Calculated properties

With GGA-PBEsol, we obtain for ordered Sn0.5Si2.5N4 (space group Pm, monoclinic) ([010], [001] shear strain component = +6.75%) an electron band mass of 0.50 m₀.

With r²SCAN, we obtain for ordered Sc0.2In0.6Al0.2N (space group R3m, rhombohedral) an elastic constant C13 of 93.12 GPa, an elastic constant C33 of 291.1 GPa, an elastic constant C44 of 45.74 GPa, a Poisson's ratio from the Hill-averaged bulk and shear moduli of 0.332, a longitudinal sound speed in the polycrystalline material of 6.356 km/s and an isotropic aggregate V_S of 3.185 km/s.

Calculations on HfSnO4 (space group P-4m2, tetragonal) (under 9 GPa) with GGA-PBEsol yield an electron band mass of 0.30 m₀.

Calculations on α-V2O5 (space group Pmmn) (+1.5% shear strain between [001] and [010]) with HSE (remark: doubtful: it relaxed to a cell whose proportions differ from the given one's by over 8%) yield a calculated minimum direct band gap of 4.019 eV, a strain energy E_s of 0.211 meV/atom and a shear component of the stress tensor of 0.317 GPa. In the lab, unstrained V2O5 (Pmmn) shows a smallest direct gap of 2.3 eV (powder, diffuse reflectance).

Calculations on Zn2OS (space group I-42d) with B1WC yield a calculated minimum direct band gap of 2.348 eV.

Calculations on orthorhombic tritantalum pentanitride (+3% strain applied along the [001] axis) with HSE12s yield a calculated energy band gap of 2.2 eV.

Calculations on delta′-dititanium nitride (+2.25% isotropic strain within the (110) plane) with PET-OMAD-S (machine-learned potential) yield a volume per atom of 13 Å³/atom. In experiments on unstrained Ti2N (I41/amd), the volume is 12.58 Å³/atom (diffraction).

Calculations on LuAgO2 (space group P63/mmc, hexagonal) ([0001], [1-100] shear strain component = +1.12%) with r²SCAN yield an electron band mass of 0.52 m₀.

With r²SCAN, we obtain for CaNiF6 (space group R-3, rhombohedral) (remark: doubtful) a m_h* (harmonic average over directions) of 4.190 m₀.

Calculations on C6F4I2 (space group P21/c, monoclinic) with DD-r²SCANH yield a calculated minimum direct band gap of 5.475 eV.

With DFT-LDA, we obtain for TiPt7 (space group I4/mmm) a calculated energy band gap of 0.0 eV.

Calculations on ZrNbCu2Sn4 (space group Cm, monoclinic) with r²SCAN+rVV10 yield an electronic density of states near the Fermi level (within about 0.4 eV) of 0.308 states/eV per atom.

With LDA+U+SOC, we obtain for GdMgAsO (space group P4/nmm, tetragonal) a m_h* (harmonic average over directions) of 0.368 m₀, a maximum local spin moment of 6.818 μB and a max. abs. orbital moment on a single atom of 0.015 μB.

With r²SCAN, we obtain for Ag4Sb (space group C2/m, monoclinic) a formation enthalpy of 0.1 eV/atom.

With LDA+SOC, we obtain for TaV2Si6 (space group C222, orthorhombic) (under 2.5 GPa) an electronic density of states near the Fermi level (within about 0.2 eV) of 0.481 states/eV per atom.

With MS-B86bl, we obtain for NbV2C (space group Cmcm, orthorhombic) an electronic density of states near the Fermi level (within about 0.2 eV) of 0.476 states/eV per atom.